Calculated properties

Ta₃Ge₄Si₂ (#5), (001)-oriented surface, 20.0 Å thick layer / LDA / work function 4.60 eV
CoCl₂ (#12) / rVV10 / unit cell dimension a 6.217 Å / unit-cell parameter b 3.560 Å / c-axis lattice parameter 6.022 Å
η-TiNi₃, (0001)-oriented surface, 18.7 Å thick layer / PBE / theoretical energy band gap 0.00 eV
ordered Hf₀.₅Zr₀.₅O₂ (#65), neutral vacancy on the Zr sublattice (V_{Zr}), supercell of 24 atoms / PBEsol / total spin magnetic moment of the cell 3.93 μ_B / largest on-site spin moment 0.755 μ_B
ZnO (#186), substitutional Cu on the Zn site (Cu_{Zn}) (site 1 of 2), 25% Cu doping / HSE06 / theoretical ε(lowest unoccupied) − ε(highest occupied) 0.000 eV / total spin magnetic moment of the cell 1 μ_B / largest on-site spin moment 0.640 μ_B
WSSe (#164), free-standing 2D crystal, 3-layer slab / PBE0@PBE / theoretical energy band gap 2.15 eV [expt.: WSSe (P3m1): optical gap = 1.84 eV (film, 1 layer, photoluminescence band centre)]
hexagonal Sc3In (P63/mmc), Pb substituting for In, 25% Pb / PBEsol (remark: doubtful) / average DOS within approximately ±0.4 eV of the Fermi level 1.437 states/eV per atom
GeSi₅ (#156), (112̄0)-oriented surface, H-terminated 7.8 Å slab / r2SCAN+rVV10 / conduction band minimum below the vacuum level 3.42 eV
Ir₄Mn₃Al (#229), substitutional Ge on the Mn site (Ge_{Mn}), 1 of 12 replaced / PBEsol / unit cell dimension a 6.000 Å / average nearest-neighbor distance at the 8-coordinate dopant site 2.585 Å / relative change in mean atomic volume 0.353 %
AlCu (#166), (101̄0)-oriented surface, 6.4 Å thick layer / PBE (remark: doubtful: it includes the strain energy of another functional's geometry) / surface energy 0.97 J m-2
GeSb₂Se₂Te₂ (#160), substitutional Sn on the Sb site (Sn_{Sb}) (site 2 of 2), 1 of 8 replaced / SevenNet-0 (machine-learned potential) (remark: doubtful: it includes the strain energy of another functional's geometry) / substitution energy E_sub -0.40 eV
Mg₄CoNi (#21) / MACE-MPA-0 (machine-learned potential) / G_VRH 23.88 GPa / E_Hill 63.31 GPa / highest zone-center phonon frequency of the computed cell 271.9 cm-1 / mixing energy relative to Mg₂Ni and Mg₂Co in the P6222 structure 13.41 meV atom⁻¹